## orthorhombic perovskite terbium orthoferrite
PBE+U results
mean atomic volume: 11.7 Å^3/atom
expt.: volume 11.39 Å³/atom (diffraction)

## tetragonal lead titanate (space group P4mm)
rVV10 results
formation enthalpy: -2.52 eV atom⁻¹
expt.: formation enthalpy -1145.2 kJ/mol (tetragonal, 298 K)

## KAl3(SO4)2(OH)6 (space group R-3m)
optB88-vdW results
polycrystalline shear modulus G: 53.6 GPa
E (polycrystalline average): 127 GPa
orientation-averaged Poisson's ratio: 0.184
C11: 188 GPa
C12: 48.9 GPa
C13: 28.5 GPa

## CsTmZnTe3 (space group Cmcm), geometry optimized at the r²SCAN+rVV10 level
CAM-B3LYP results
remark: 4f levels left out
calculated energy band gap: 4.63 eV